silver gallium telluride (AgGaTe<sub>2</sub>) (P-4m2) was studied in r2SCAN, where its incompressibility equals 47 GPa. As measured, AgGaTe2 (chalcopyrite, I-42d) has a bulk modulus of 35.7 GPa. Within PET-OMat-S (machine-learned potential), scandium palladium telluride (Sc<sub>7</sub>Pd<sub>2</sub>Te<sub>2</sub>) (Imm2) is found to have a volume per atom of 23 Å³/atom. nickel aluminum boride (Ni<sub>2</sub>AlB<sub>2</sub>) (Cmmm) was studied in TM, where its electronic DOS in a window of about ±0.2 eV centered on the Fermi energy equals 0.240 states/eV per atom. Within rVV10, C<sub>14</sub>H<sub>6</sub>Mn<sub>2</sub>O<sub>6</sub> (P-1) (at a pressure of 3 GPa) is found to have a volume per atom of 10 Å³/atom. Experiment gives C14H6Mn2O6 (P-1) at ambient pressure a volume of 12.14 Å³/atom (150 K, diffraction). magnesium copper aluminum sulfide (Mg<sub>2</sub>CuAlS<sub>4</sub>) (I-42m) (lattice fixed to that of Mg<sub>2</sub>CuAlSe<sub>4</sub>) was studied in PBEsol, where its stiffness matrix element C33 equals 60.13 GPa, its stiffness matrix element C44 equals 29.09 GPa, its Poisson's ratio (Voigt–Reuss–Hill average) equals 0.222, its longitudinal wave speed c<sub>L</sub> in a polycrystal equals 5.106 km s⁻¹, its transverse acoustic velocity v<sub>T</sub> in polycrystalline form equals 3.054 km s⁻¹ and its Debye characteristic temperature from elastic data equals 350.5 K. Within TM, intermetallic MgInSnPb (P4mm) is found to have an enthalpy of formation of -0.1 eV/atom. Within HSE06, tin ditelluride (SnTe<sub>2</sub>) (I4/mcm) is found to have an electronic DOS in a window of about ±0.2 eV centered on the Fermi energy of 0.045 states/eV per atom. intermetallic AuZn<sub>3</sub> (Pmm2) was studied in PBEsol, where its volume per atom equals 15 Å³/atom. Measurements on AuZn3 (Pm-3n) find a volume of 15.43 Å³/atom (diffraction). Within vdW-DF3-opt1, TaW6Nb (P4/mmm) is found to have an enthalpy of formation of -0.1 eV/atom. Pt3CuSi6 (R-3m) was studied in vdW-DF-C09, where its electronic DOS in a window of about ±0.2 eV centered on the Fermi energy equals 0.210 states/eV per atom. intermetallic MoPt<sub>3</sub> (Pmmm) was studied in r2SCAN, where its volumetric mass density equals 18.63 g cm⁻³, its mean nearest-neighbour distance equals 2.714 Å, its a equals 2.766 Å, its cell parameter along the b axis equals 3.980 Å, its c equals 5.516 Å and its d<sub>min</sub>(Pt–any atom) equals 2.669 Å. Ga<sub>7</sub>AlSe<sub>5</sub>S<sub>3</sub> (P3m1) was studied in PET-OMat-S+D3(BJ) (machine-learned potential), where its volume per atom equals 23 Å³/atom. NbW<sub>2</sub>CN<sub>2</sub> (Amm2) (under uniaxial strain of -3% in the [100] direction, other dimensions fixed) was studied in MACE-MPA-0 (machine-learned potential), where its strain energy E<sub>s</sub> equals 22.13 meV atom⁻¹ and its longitudinal stress in uniaxial tension (+) or compression (−) equals -23.68 GPa. calcium lanthanum iridium oxide (CaLa<sub>2</sub>IrO<sub>6</sub>) (R-3) (lattice fixed to that of CaLa<sub>2</sub>CoO<sub>6</sub>) was studied in HSE12, where its net spin moment equals 0.1 μ_B/atom. titanium cobalt rhodium silicide (TiCoRhSi) (Cmmm) (ε<sub>biax</sub> = +2% in the (001) plane, all other strains zero) was studied in r2SCAN-L, where its electronic DOS in a window of about ±0.4 eV centered on the Fermi energy equals 0.651 states/eV per atom. Within r2SCAN, In<sub>5</sub>GaAl<sub>2</sub>N<sub>2</sub>P<sub>6</sub> (Cm) (under uniaxial strain of +2% in the [001] direction) is found to have a d<sub>max</sub> from In to its first coordination shell of 2.569 Å and a mean transverse normal strain of -0.516 %. ilmenite cadmium titanate (at a pressure of 6 GPa) was studied in HSEsol, where its calculated band gap equals 4.7 eV. Experiment gives CdTiO3 (R-3) a band gap of 4.0 eV (film, 151.04 nm, UV-Vis transmission). intermetallic LaCu<sub>2</sub>Ga<sub>2</sub> (P4/nmm) was studied in HSEsol, where its calculated band gap equals 0.0 eV. Within PBEsol, Ir2Pd2CoNi3Si4 (Fmm2) (+1.5% shear strain between [010] and [100]) is found to have an electronic DOS in a window of about ±0.4 eV centered on the Fermi energy of 0.534 states/eV per atom, a strain energy E<sub>s</sub> of 0.986 meV atom⁻¹ and a tangential stress of 1.725 GPa. gamma-lead tetragermanate (under uniaxial strain of +3.6% in the [100] direction) was studied in OFR2, where its calculated band gap equals 3.7 eV. Within HSE06, Ag<sub>3</sub>SO<sub>4</sub>F (P-43m) (biaxially strained by -3.6% in the (001) plane) is found to have an average electron effective mass of 0.46 m_0. intermetallic CoPd (R-3m) (at a pressure of 6 GPa) was studied in PBEsol, where its electronic DOS in a window of about ±0.2 eV centered on the Fermi energy equals 1.055 states/eV per atom, its Fermi velocity averaged over the Fermi surface equals 3.665 10⁵ m/s, its DOS spin polarization near E<sub>F</sub> equals -73.02 %, its maximum site-projected spin moment equals 1.860 μ_B, its magnetocrystalline anisotropy energy (positive for an easy axis) equals 0.137 meV atom⁻¹ and its MAE density (easy axis if positive) equals 1.765 MJ/m³. In experiments on CoPd (phase not stated) at ambient pressure, the ordered moment is 2 μB (for Co, neutron diffraction). intermetallic Ni<sub>2</sub>AuCuSn<sub>4</sub> (P312) was studied in HSE12s, where its electronic DOS in a window of about ±0.4 eV centered on the Fermi energy equals 0.312 states/eV per atom. Within TASK, mercury magnesium sulfide (HgMg<sub>4</sub>S<sub>5</sub>) (I-4) is found to have a calculated band gap of 3.8 eV. Within PBEsol, Ba<sub>3</sub>GaO<sub>4</sub>F (I4/mcm) is found to have a directionally averaged hole effective mass (harmonic mean) of 2.679 m_0. Within HSE06, a free-standing 2D crystal of tin indium scandium telluride (SnInScTe<sub>4</sub>) (remark: doubtful) is found to have an electron affinity of 4.7 eV. Within rev-vdW-DF2, strontium bismuth oxide (SrBi<sub>2</sub>O<sub>4</sub>) (C2/m) (ε<sub>biax</sub> = -3% in the (100) plane, all other strains zero) (remark: doubtful) is found to have a directionally averaged hole effective mass (harmonic mean) of 1.495 m_0. In<sub>2</sub>BAl<sub>2</sub>P<sub>5</sub> (I-4m2) was studied in GW (G0W0@r2SCAN), where its calculated band gap equals 1.5 eV. sodium lanthanum titanate (NaLaTi<sub>2</sub>O<sub>6</sub>) (P4/mmm) (biaxially strained by -1% in the (100) plane) was studied in r2SCAN (remark: doubtful), where its directionally averaged hole effective mass (harmonic mean) equals 1.222 m_0. intermetallic NbW<sub>4</sub> (I4/m) was studied in HISS, where its lowest optical phonon frequency at Γ (imaginary shown as negative) equals 153.8 1/cm. Within MACE-MPA-0 (machine-learned potential), intermetallic Fe<sub>14</sub>CoPt (I4/mmm) (remark: without LO-TO splitting) is found to have a highest phonon wavenumber at q = 0 (without LO–TO splitting) of 268 1/cm. InMnVF6 (P312) was studied in MACE-MPA-0 (machine-learned potential), where its incompressibility equals 32 GPa.